First-principles data

Task: estimate the HSE06 result for MgNaAsO₄ (I-4).
Answer: calculated lowest direct band-gap energy E_dir 5.968 eV

Q: What does PBEsol give for GaKGeO₄ (I-4) (ε = -3% along [110], all other strain components zero)?
A: The calculated lowest direct band-gap energy E_dir is 2.187 eV.

Task: estimate the HSE06 result for ordered Li₂BiAlSe₁.₅S₂.₅ (P1).
Answer: calculated E_gap 1.92 eV

Task: estimate the HSE06 result for Bi₂CdGa (Fm-3m).
Answer: calculated E_gap 0.00 eV

Task: estimate the optB88-vdW result for famatinite-type Cu₃SbSe₄ (uniaxial strain ε = +2% along [001]).
Answer: electronic density of states near the Fermi level (within about 0.2 eV) 0.315 states/eV per atom

Q: What does r²SCAN give for ordered In₂Se₀.₅S₀.₅ (R-3m) (under 2 GPa pressure)?
A: The lattice parameter along the a axis is 3.934 Å, the lattice parameter c is 67.48 Å, the theoretical density is 6.282 g/cm3, the ⟨d_NN⟩ is 2.835 Å, the minimum distance from In to its nearest neighbors is 2.743 Å and the largest In–ligand distance in the first coordination shell is 3.180 Å.

When Cu2MgSiS4 (Pmn21) is measured, the volume is 18.83 Å³/atom (293 K, diffraction).
Q: What does PET-OMat-S (machine-learned potential) give for Cu₂MgSiS₄ (I-42m)?
A: The atomic volume is 18.9 Å^3/atom.

Task: estimate the AK13 result for ordered In₀.₂₅Sc₀.₂₅Al₀.₅N (P3m1) (constrained to the InGaAl₂N₄ lattice).
Answer: average ε_∞ 5.088 and long-wavelength refractive index n_∞ averaged over polarisation directions 2.256

Q: What does HSE06 give for Fe₂MnSi (Fm-3m)?
A: The calculated E_gap is 0.00 eV.

Q: What does PBEsol give for RbBeSb (P63/mmc)?
A: The formation energy per atom is -0.19 eV per atom.

Q: What does DD-RSH-CAM give for ordered Ba₀.₅Sr₀.₅Ca₂PBi (I4mm)?
A: The calculated E_gap is 1.61 eV.

Q: What does TASK give for AgC2N3 (Cmcm)?
A: The m_e* is 0.48 m₀.

Task: estimate the PBEsol result for MgHg2Zn3S6 (Cm).
Answer: harmonic mean of the directional hole effective masses 0.371 m₀

Q: What does r²SCAN give for ordered Pt₂AgIn₀.₅Ga₀.₅ (P4/mmm) (+2% equibiaxial strain in (001))?
A: The lattice parameter along the a axis is 3.003 Å, the lattice parameter c is 29.02 Å, the theoretical density is 14.98 g/cm3, the ⟨d_NN⟩ is 2.749 Å, the minimum distance from Ag to its nearest neighbors is 2.871 Å and the largest Ag–ligand distance in the first coordination shell is 3.003 Å.

Q: What does r²SCAN give for MnBeO₂ (I-42d) (constrained to the BeCdO₂ lattice)?
A: The bulk elastic modulus is 112 GPa.

Task: estimate the r²SCAN result for B₅AlN₄Sb₂ (R3).
Answer: electronic density of states near the Fermi level (within about 0.4 eV) 0.048 states/eV per atom

Task: estimate the HISS result for Sn4SSe6Te (P3m1) (+4.5% uniaxial strain along [11-20]).
Answer: electronic density of states near the Fermi level (within about 0.4 eV) 0.073 states/eV per atom

Task: estimate the HSE06 result for B6As5Sb (Pm) (-1% biaxial strain in the (100) plane).
Answer: atomic volume 14.0 Å^3/atom

Task: estimate the r²SCAN result for Cu₄Sr₂Ba (Immm).
Answer: theoretical density 5.041 g/cm3, ⟨d_NN⟩ 2.819 Å, lattice parameter along the a axis 4.377 Å, unit-cell parameter b 4.407 Å, lattice parameter c 19.35 Å and average Cu-site bond length (first coordination sphere) 2.529 Å

In experiments on unstrained TiCaF6 (R-3m), the volume is 16.99 Å³/atom (diffraction).
Q: What does PET-MAD-S 1.6 (machine-learned potential) give for TiCaF₆ (Fm-3m) (-1% equibiaxial strain in (001))?
A: The atomic volume is 17.2 Å^3/atom.

Q: What does OFR2 give for SnAg₂MgS₄ (P-42m)?
A: The harmonic mean of the directional hole effective masses is 0.385 m₀.

Task: estimate the PBEsol result for PuRbCO₅ (P6₃/mmc).
Answer: atomic volume 15.2 Å^3/atom

Task: estimate the optB86b-vdW result for LuNiGa5 (P4/mmm).
Answer: atomic volume 16.7 Å^3/atom

Q: What does PET-OMat-S (machine-learned potential) give for Ru2Co2Ag (I4mm) (on the lattice of Ru2Co2Cu)?
A: The bulk elastic modulus is 308 GPa.

Task: estimate the r²SCAN result for GaFe₄Ti₃ (P4/mmm) (+3% equibiaxial strain in (001)) (remark: doubtful).
Answer: electronic density of states near the Fermi level (within about 0.2 eV) 0.514 states/eV per atom

Q: What does HSE06 give for Mg₂PbSe₂Te (P3m1)?
A: The calculated E_gap is 1.14 eV.

Q: What does MACE-MPA-0 (machine-learned potential) give for ordered MgW₀.₅Mo₀.₅ (P4mm)?
A: The bulk elastic modulus is 98 GPa.

Task: estimate the r²SCAN result for CoIr₃ (I4/mmm) (uniaxial strain ε = -1% along [001]) (remark: doubtful).
Answer: atomic volume 13.5 Å^3/atom

Task: estimate the SevenNet-l3i5 (machine-learned potential) result for Lu5N3O3 (Pmm2).
Answer: lowest optical phonon frequency at Γ (imaginary shown as negative) 26.53 1/cm

Task: estimate the HSE06 result for ordered Ga₀.₅Al₀.₅As₀.₇₅Sb₀.₂₅ (P3m1).
Answer: lowest optical phonon frequency at Γ (imaginary shown as negative) 45.10 1/cm

Q: What does HISS give for C8H10N2 (P21/c) (at 4 GPa)?
A: The calculated E_gap is 7.84 eV.

Task: estimate the HSE06 result for RbYIn2I6 (R3).
Answer: calculated lowest direct band-gap energy E_dir 3.341 eV and harmonic mean of the directional hole effective masses 0.837 m₀